Computed values

compound & space group & functional & mean atomic volume [Å³/atom] & experiment \\
\hline
monoclinic V$_2$O$_5$ & C2/m, monoclinic & r2SCAN+D4 & 12.6 & V2O5 (Pmmn): volume = 12.91 Å³/atom (diffraction) \\
monoclinic La$_2$IrTa$_3$O$_{12}$ & P2$_1$, monoclinic & r2SCANh & 12.9 & - \\
monoclinic Cs$_2$Sc$_4$O$_7$ & P2$_1$/c, monoclinic & r2SCAN & 15.5 & - \\
trigonal ScNi$_2$P$_2$ & P-3m1, trigonal & r2SCAN & 14.3 & - \\
1T-HfS$_2$ & P-3m1, trigonal & r2SCAN+rVV10 & 22.4 & - \\
GdAg16Hg7GaGe7Te16Se16 & P2 & r2SCAN+rVV10 & 28.5 & - \\
Pb$_2$Ir$_2$O$_7$ pyrochlore & - & r2SCAN & 12.3 & - \\
monoclinic W$_{24}$N$_{47}$F & C2, monoclinic & r2SCANh & 20.2 & - \\
orthorhombic Sr$_3$Rh$_3$Zn & Cmcm, orthorhombic & r2SCAN+rVV10 & 23.2 & - \\
In2(CN2)3 & C2/m & r2SCAN & 14.0 & - \\
hexagonal CdIn$_2$N$_2$ & P6$_3$/mmc, hexagonal & r2SCAN & 16.0 & - \\
tetragonal Cs$_2$ZnTe$_2$ & P4$_2$/mcm, tetragonal & PBEsol & 41.2 & - \\
Mg2ZnTe3O12 & P-31m & HSE06 & 11.1 & - \\
monoclinic Ge$_3$SiO$_8$ & P2$_1$/c, monoclinic & r2SCAN & 8.9 & - \\
GdGe₃₉AsSe₃₂S₇ & P1 & r2SCAN & 24.7 & - \\
SrSc2W4Sb & Cmcm & r2SCAN & 21.9 & - \\